Computed values

Within DFT (r2SCAN), a randomly mixed alloy of Ru$_{x}$Sc$_{1-x}$Al (x = 0.733) (Pm-3m) is found to have a volume of 14.6 Å³ per atom.
A random alloy of Pd2Si0.476As0.524 (P-62m) was studied in DFT (r2SCAN), where its volume equals 14.9 Å³ per atom.
Hg4TeSeS2 (I-42m) was studied in r2SCAN+rVV10, where its volume equals 28.6 Å³ per atom.
Mo2SeS3 (P-6m2) was studied in r2SCAN+rVV10, where its volume equals 18.7 Å³ per atom.
A randomly mixed alloy of Y$_{x}$Ni$_{1-x}$N (x = 0.933) (Fm-3m) was studied in DFT (r2SCAN), where its volume equals 14.4 Å³ per atom.
Experiment gives TaON (P21/c) a volume of 10.66 Å³/atom (diffraction). Within DFT (r2SCAN), beta-TaON (P21/c) is found to have a volume of 10.7 Å³ per atom.
Within DFT (r2SCAN), a randomly mixed alloy of Co$_{x}$Fe$_{1-x}$Al (x = 0.233) (Pm-3m) is found to have a volume of 12.1 Å³ per atom.
Within r2SCAN+rVV10, PaOBr$_{2}$ (R3m) is found to have a volume of 23.6 Å³ per atom.
A randomly mixed alloy of Sr$_{3}$Si$_{0.5}$Ge$_{0.5}$O (Pnma) was studied in r2SCAN+rVV10, where its volume equals 25.4 Å³ per atom.
In the lab, Ca2MnAlO5 (Ima2) shows a volume of 11.87 Å³/atom (diffraction). brownmillerite-type Ca$_{2}$MnAlO$_{5}$ was studied in r2SCAN+U, where its volume equals 12.0 Å³ per atom.
A randomly mixed alloy of Mg$_{x}$Zn$_{1-x}$V$_{2}$O$_{6}$ (x = 0.143) (C2/m) was studied in DFT (r2SCAN), where its volume equals 11.2 Å³ per atom.
Within r2SCAN+rVV10, CuAlTe$_{2}$ (I-42d) is found to have a volume of 27.0 Å³ per atom.